First-principles data

- Al4GaN5 in R-3m: DFT (PBEsol) a 2.886 Å, lattice parameter c 35.37 Å
- CdZn in P-6m2, (11-20) surface, 8.7 Å film: revPBE surface energy per unit area 0.57 J/m2
- monoclinic ordered Ge0.2Si0.8 in No. 8, neutral silicon vacancy defect (site 2 of 5), simulation box of 30 atoms: TPSS calculated electronic gap between occupied and empty levels 0.000 eV
- ZrHfGe2Si2 in C2: DFT (LDA) DOS within ~0.4 eV of E_F 0.345 states/eV per atom
- rhombohedral ordered HgS0.5Te0.5 (11-20) surface in No. 160, 6.6 Å thin film: DFT (PBEsol) average nearest-neighbor distance ⟨d_NN⟩ 2.575 Å, z_max − z_min of the slab's atomic positions 5.033 Å, shortest interatomic contact 2.474 Å
- B6P in R-3m: HSE06@PBE calculated widest band gap in the vicinity of the Fermi level 3.191 eV, calculated electronic gap between occupied and empty levels 3.191 eV; vs experiment: band gap = 3.35 eV
- cubic NbP2O7 (niobium(IV) pyrophosphate) in No. 205, bismuth incorporated on the niobium sublattice, substituted fraction x = 1/4: DFT (LDA) (remark: doubtful) DOS within ~0.4 eV of E_F 0.248 states/eV per atom
- trigonal ScGe2SbTe5 in No. 156: rev-vdW-DF2 a 4.215 Å, lattice parameter c 17.06 Å
- orthorhombic PNbO4 in No. 33: SevenNet-0 (machine-learned potential) highest Γ-point phonon frequency of the simulation cell 966.2 1/cm
- orthorhombic Zr4TiCN4 in No. 71, oxygen incorporated on the nitrogen sublattice (next to 2 Ti and 4 Zr), with 12.5% oxygen: DFT (r2SCAN) a 3.237 Å, cell parameter along the b axis 4.535 Å, lattice parameter c 16.14 Å, average nearest-neighbor distance at the 6-coordinate dopant site 2.366 Å, relative change in volume per atom 0.404 %
- Ru (ruthenium metal), (0001)-oriented film, ≈9 Å thick, Ru → Rh substitution at the outermost Ru sites: DFT (PBEsol) work function 5.37 eV
- cubic Ag3Ga in No. 221, silicon incorporated on the gallium sublattice, substituted fraction x = 1/8: r2SCAN+D4 (remark: doubtful) DOS within ~0.4 eV of E_F 0.329 states/eV per atom